Computed values

Hf-Ta compound HfTa (Fd-3m); optB88-vdW; cell volume per atom 19.8 Å³/atom
scandium indium telluride (ScInTe2) (C2/m); GGA-PBEsol; cell volume per atom 29.0 Å³/atom
manganese iron silicide (MnFe2Si) (Fm-3m); MACE-MPA-0 (machine-learned potential); cell volume per atom 10.9 Å³/atom [experimental value: volume 10.92 Å³/atom (diffraction)]
ZnHfF6 (Fm-3m); GGA-PBEsol; cell volume per atom 16.2 Å³/atom
Zn-Zr-Sn compound ZnZr2Sn (I4/mmm); LDA; cell volume per atom 19.0 Å³/atom
rutile stannic oxide, biaxially strained by -1% in the (100) plane; optB88-vdW; cell volume per atom 12.4 Å³/atom [experimental value: unstrained SnO2 (P42/mnm): volume 11.91 Å³/atom (diffraction)]
Zr3Au2In (P4/mmm); OFR2; cell volume per atom 19.9 Å³/atom
Rh-Co-Ni compound Rh2Co3Ni (C2/m), under uniaxial strain of +1% in the [001] direction; GGA-PBEsol; cell volume per atom 11.7 Å³/atom
Rh2Ni2Mg3In (Fmmm); HSE03; cell volume per atom 14.6 Å³/atom
zirconium tantalum arsenide (ZrTaAs2) (P-6m2); MS-PBEl; cell volume per atom 19.0 Å³/atom
Zr2Ti2GeSi (P4mm), +1% biaxial strain in the (001) plane; GGA-PBEsol; cell volume per atom 17.6 Å³/atom
Se4I4BrCl3 (P1); rVV10; cell volume per atom 35.8 Å³/atom
K2HSI (P21/m); PET-MAD-S 1.6 (machine-learned potential); cell volume per atom 31.5 Å³/atom
PtSb2 (Fm-3m); r²SCAN; cell volume per atom 23.9 Å³/atom [experimental value: PtSb2 (Pa-3): volume 22.28 Å³/atom (diffraction)]
Sc2B2O4SeS (Cm); GGA-PBEsol; cell volume per atom 16.2 Å³/atom
Nb-Rh compound Nb3Rh (Fm-3m); MACE-MPA-0 (machine-learned potential); cell volume per atom 17.1 Å³/atom [experimental value: Nb3Rh (Pm-3n): volume 16.73 Å³/atom (diffraction)]
Mo-Cu-Al compound MoCu4Al3 (P4/mmm); r2SCAN+rVV10; cell volume per atom 13.0 Å³/atom
La3Bi6Sb2As (C2/m); HISS; cell volume per atom 29.5 Å³/atom
Cd2HgSSe2 (P3m1); MACE-MPA-0 (machine-learned potential); cell volume per atom 29.2 Å³/atom
ordered MgS0.8Se0.2 (I4/mmm); SG4; cell volume per atom 17.8 Å³/atom
gallium indium phosphide (Ga2In5P7) (Imm2); GGA-PBEsol; cell volume per atom 23.8 Å³/atom
LaAuGa2 (R-3m); HSE; cell volume per atom 22.3 Å³/atom
Au2MgZnAs2 (P-4m2); PET-OMat-S (machine-learned potential) (remark: doubtful: it relaxed to a cell whose proportions differ from the given one's by over 8%); cell volume per atom 20.6 Å³/atom
β-zirconium monosilicide (Cmcm), biaxially strained by +1% in the (010) plane; r²SCAN; cell volume per atom 17.9 Å³/atom [experimental value: unstrained ZrSi (Cmcm): volume 17.49 Å³/atom (diffraction)]